According to SevenNet-l3i5+D3(BJ) (machine-learned potential), HfPtS4 (space group P2/m) has a lowest zone-center optical phonon frequency (negative if imaginary) of 27.31 cm^-1.
At the r2SCAN+D3(BJ) level, tetragonal strontium stannate (remark: doubtful: it includes the strain energy of another functional's geometry) shows a formation energy of -2.6 eV per atom.
According to DFT-r2SCAN, monoclinic MgZn2O3 (space group Cc, No. 9) (remark: doubtful: it includes the strain energy of another functional's geometry) has an energy relative to the ordered Imm2 structure of -0.098 meV atom⁻¹.
According to DFT-PBEsol, rhombohedral Mg2AsI (space group R3m, No. 160) has an atomic volume of 31 Å³ per atom.
At the DFT-PBEsol level, monoclinic GaAlP2 (space group Cm, No. 8) shows a minimum first-shell coordination distance d_min of Ga of 2.357 angstrom and a first-shell Ga bond distance (max.) of 2.361 angstrom.
According to AM05, monoclinic ZrTi7N8 (space group P2/m, No. 10) (+3.6% uniaxial strain parallel to [001]) has a near-Fermi-level density of states (DOS, window half-width ≈ 0.4 eV) of 0.399 states/eV per atom.
In experiments on NiSi2 (Fm-3m), the formation enthalpy is -20.7 kcal/mol (CaF2 type). According to optB86b-vdW, cubic nickel disilicide (NiSi2) (space group Fm-3m, No. 225) has a formation energy of -0.3 eV per atom.
According to DFT-PBE, orthorhombic Li2BiNbO6 (space group Amm2, No. 38) (-1.5% uniaxial strain parallel to [010]) has a first-shell Nb bond distance (max.) of 2.004 angstrom and an avg. transverse strain ε_T of 0.466 %.
According to PBE+D3(BJ), monoclinic HfTiF8 (space group P2, No. 3) has a mean distance between the F site and its first-shell neighbors of 1.988 angstrom.
In the lab, ZrN (Fm-3m) shows a volume of 11.99 Å³/atom (diffraction). According to DFT-r2SCAN, rocksalt zirconium nitride has an atomic volume of 12 Å³ per atom.
When unstrained MoS2 (2H, P63/mmc) is measured, the hole mass is 0.8 m_e (in the basal plane, 20 K, ARPES). At the DFT (LDA) level, rhombohedral molybdenum disulfide (uniaxially strained by +2.4% along [11-20], zero transverse strain) shows a hole eff. mass (directional harmonic avg.) of 0.604 m0, an E_strain of 7.282 meV atom⁻¹ and a σ (uniaxial, tension positive) of 5.589 GPa.
According to HSEsol, Al5InGa2Sb2As6 (space group Pm) (-2% uniaxial strain along [010]) has a calculated smallest direct gap of 1.298 eV.
At the DFT-r2SCAN level, monoclinic Hf2ZrSiO8 (space group P2, No. 3) (in the Hf2ZrTiO8 lattice) shows a mean NN distance of 1.951 angstrom and an avg. NN distance at the Si site (6 neighbors) of 1.875 angstrom.
According to DFT-PBEsol, AgInOS (space group P3m1) (at 4 GPa) has a near-Fermi-level density of states (DOS, window half-width ≈ 0.2 eV) of 0.396 states/eV per atom and a mean Fermi velocity ⟨v_F⟩ of 2.891 10⁵ m/s.
At the DFT-PBEsol level, orthorhombic Zr2VW3 (space group Cmmm, No. 65) shows an atomic volume of 17 Å³ per atom.
According to DFT-r2SCAN, hexagonal MoCrAlC (space group P63mc, No. 186) has a near-Fermi-level density of states (DOS, window half-width ≈ 0.2 eV) of 0.599 states/eV per atom.